Ag2NbO6Ta (space group R-3, No. 148) was studied in SCAN (remark: doubtful: it includes the strain energy of another functional's geometry), where its formation energy from the elements equals -2.17 eV/atom.
Within PET-MAD-S 1.6 (machine-learned potential), AlB2-type zirconium boride (-3.6% equibiaxial strain in (0001)) is found to have a volume of 9.8 Å^3/atom. In experiments on unstrained ZrB2 (P6/mmm), the volume is 10.18 Å³/atom (diffraction).
Within HSE06@PBE, AlInO3 (space group Imma, No. 74) is found to have a computed E_g of 3.47 eV.
titanium monosilicide (space group Cmmm, No. 65) (uniaxial [001] strain of -3.6%) was studied in DFT (PBE) (remark: without LO-TO splitting), where its ω_max(Γ) equals 373 cm^-1.
Within PBE0@PBE, GaInSSe (space group P3m1, No. 156) (+1.2% equibiaxial strain in (0001)) is found to have a computed smallest direct gap of 1.655 eV.
CdPbTe2 (space group R3m, No. 160) was studied in DFT (PBEsol), where its computed smallest direct gap equals 1.378 eV.
FNiPSn (space group P4/mmm, No. 123) (at 12 GPa) was studied in DFT (LDA), where its volume equals 14.2 Å^3/atom.
Au2Se4SnZn (space group I-42m, No. 121) was studied in DFT (PBEsol), where its volume equals 25.5 Å^3/atom.
Within DFT (PBEsol), alpha-cesium monoantimonide (space group P212121, No. 19) is found to have a volume of 45.6 Å^3/atom. In experiments on it, the volume is 46.16 Å³/atom (diffraction).
Within DFT (PBEsol), Mg3Te4Zn (space group Cmmm, No. 65) (uniaxial [001] strain of +1.5%) is found to have an E_strain of 1.245 meV atom⁻¹ and an applied uniaxial stress (σ > 0 for tension) of 1.068 GPa.
Ca2FeO5V (space group Cc, No. 9) was studied in PBE+U, where its cell length a equals 15.94 Å, its b equals 5.642 Å, its unit cell dimension c equals 5.539 Å and its β (conventional cell) equals 110.2 °.
cubic indium monoarsenide (space group F-43m, No. 216) (+1.2% equibiaxial strain in (111)) was studied in CHGNet 0.3.0 (machine-learned potential) (remark: without LO-TO splitting), where its ω_max(Γ) equals 121 cm^-1. Experiment gives unstrained InAs (F-43m) a highest zone-centre phonon of 216.3 cm⁻¹ (Raman line scan).
Within WC, NbMoCN (space group R3m) (-1% biaxial strain in the (0001) plane) is found to have a volume of 10.6 Å^3/atom.
GeSi7 (space group Pmm2) (+4.5% shear strain between [100] and [010]) was studied in GFN1-xTB (tight binding) (remark: without LO-TO splitting), where its ω_max(Γ) equals 442 cm^-1.
Within DFT (PBEsol), scandium orthotantalate (space group P-4m2, No. 115) (in the AlTaO4 lattice) is found to have a mean nearest-neighbour distance of 1.989 Å and an average distance from the Sc site to its 4 nearest neighbors of 2.023 Å.
S5TaV (space group Pmm2, No. 25) (at 9 GPa) was studied in DFT (PBE), where its magnetization M equals 0.03 Bohr magnetons per atom.
BInNP (space group P3m1, No. 156) was studied in DFT (PBE), where its lowest optical phonon frequency at Γ (imaginary shown as negative) equals 130.4 cm^-1.
Within PET-OMat-S (machine-learned potential), Fe2SeTe (space group R-3m, No. 166) is found to have a Voigt–Reuss–Hill shear modulus of 45.50 GPa, a Hill-averaged Young's modulus of 122.4 GPa, a ν_VRH of 0.345, a longitudinal sound velocity v_l (polycrystalline) of 4.902 km/s, a polycrystalline shear wave velocity of 2.381 km/s and a Debye temperature (elastic) of 313.1 K.
Within DFT (PBE), rhombohedral Sb (space group R-3m) (at 2 GPa) is found to have a volumetric change of -5.126 %.
Within DFT (PBEsol), BiIO2Sr (space group Cmcm, No. 63) (+0.5% equibiaxial strain in (010)) (remark: without LO-TO splitting) is found to have an ω_max(Γ) of 518 cm^-1.
PtSn3Te8 (space group P-3m1, No. 164) was studied in DFT (LDA), where its N(E) within ~0.4 eV of E_F equals 0.506 states/eV per atom.
ZrHf2SiO8 (space group P2) was studied in DFT (PBE), where its average distance from the Zr site to its 6 nearest neighbors equals 2.097 Å.
Within DFT (PBEsol), PbTiN2 (space group R-3m) (at 15 GPa) is found to have a volume of 11.8 Å^3/atom.
Within DFT (LDA), InAlSn2O6 (space group R3) (+0.5% biaxial strain in the (0001) plane) is found to have a computed smallest direct gap of 1.531 eV.
CsNb2O8V (space group P-3, No. 147) was studied in DFT (r2SCAN), where its maximum local spin moment equals 0.000 μ_B.
Within DFT (LDA), GeSi (space group P-3m1, No. 164) is found to have an effective mass of electrons of 0.22 m_0.
Hf3O8W (space group Pmmm, No. 47) was studied in WC, where its computed E_g equals 0.00 eV.
B2CoFe2Ni (space group Fmm2, No. 42) (+2.25% biaxial (001) strain at constant perpendicular cell length) was studied in revPBE, where its N(E) within ~0.2 eV of E_F equals 0.910 states/eV per atom, its electron spin polarization in an energy window around E_F equals -40.80 % and its maximum local spin moment equals 1.960 μ_B.
Within DFT (PBEsol), C2GeSi3 (space group Pmm2, No. 25) (remark: doubtful: the k-mesh, or the interpolation on it, may be too coarse) is found to have a cell length a of 3.088 Å, a b of 10.58 Å, a unit cell dimension c of 4.804 Å, a crystallographic density D_x of 3.829 g/cm^3, a mean nearest-neighbour distance of 1.983 Å and a minimum distance from Ge to its nearest neighbors of 2.314 Å.
Within DFT (LDA), Fe5Ni3 (space group C222, No. 21) (+1% equibiaxial strain in (001)) is found to have a magnetization M of 1.87 Bohr magnetons per atom. When unstrained Fe0.625Ni0.375 (alloy) is measured, the saturation moment per atom is 1.914 μB (2 K, mean moment, mainly fcc).
Al2Mn (space group Fm-3m, No. 225) was studied in DFT (PBEsol), where its B_0 equals 82 GPa.
Within revPBE+D3(BJ), LaGa2 (space group P6/mmm) is found to have a N(E) within ~0.2 eV of E_F of 0.495 states/eV per atom and a mean Fermi velocity ⟨v_F⟩ of 5.118 10⁵ m/s.